{"compound": "Mg2PdAl", "space_group": "#194", "system": "(0001) surface plane, thickness t = 8.6 Å", "method": "r2SCAN", "surface energy per unit area [J/m²]": 0.8}
{"compound": "PtAl4Ge", "system": "(101)-cut slab, around 14 Å in thickness, indices relative to the ordered structure's axes", "method": "HSE06", "calculated VBM–CBM gap [eV]": 0.0}
{"compound": "SrMg2O3", "space_group": "#71", "system": "(100) surface plane, thickness t = 6.7 Å", "method": "rigid-ion Morse (force field)", "surface energy per unit area [J/m²]": 1.3}
{"compound": "In5Ga3P4As4", "space_group": "R3m", "system": "neutral P vacancy (site 1 of 4), 48-atom cell, from the pure elements", "method": "PBEsol", "E_form [eV]": 2.4}
{"compound": "Ba4CaAg", "space_group": "#123", "system": "(110) surface plane, thickness t = 11.6 Å", "method": "HSE06", "calculated VBM–CBM gap [eV]": 0.0}
{"compound": "TaNb6Mo2", "space_group": "#12", "system": "(100) surface plane, thickness t = 4.9 Å", "method": "r2SCAN", "DOS within ~0.2 eV of EF [states/eV per atom]": 0.800}
{"compound": "MgGa2", "system": "(0001) film, about 10 Å thick, with Sn for the outermost Ga", "method": "rVV10", "DOS within ~0.2 eV of EF [states/eV per atom]": 0.414}
{"compound": "Au3Sn2Bi", "space_group": "P21/m", "system": "(010) surface, 8.4 Å film", "method": "r2SCAN", "DOS within ~0.2 eV of EF [states/eV per atom]": 0.398}
{"compound": "SrMgGe", "space_group": "#62", "system": "(100) surface plane, thickness t = 7.8 Å", "method": "optPBE-vdW", "WF [eV]": 3.5}
{"compound": "Al2PSb", "space_group": "R3m", "system": "(11-20) surface, 6.2 Å film", "method": "HSE06", "E_vac − E_CBM [eV]": 4.8}
{"compound": "Ag2MnSnS4", "space_group": "#121", "system": "Co substituting for Ag, 1 out of 8", "method": "PBEsol", "remark": "doubtful: the moment doesn't fit the electron count, so bands are partly filled on this k-mesh", "DOS within ~0.4 eV of EF [states/eV per atom]": 0.260, "spin polarization near the Fermi level [%]": -30.19, "total spin moment ms of the cell [μ_B]": 21.83, "maximum atom-resolved spin moment [μ_B]": 4.003}
{"compound": "3R-InSe", "system": "Re substituting for In (site 2 of 2), 1 out of 14", "method": "HSE06", "calculated largest energy gap near the Fermi level [eV]": 1.114, "calculated energy gap between occupied and unoccupied states [eV]": 1.114, "expt.": "undoped InSe (R3m): band gap = 1.26 eV (300 K, Photoluminescence)"}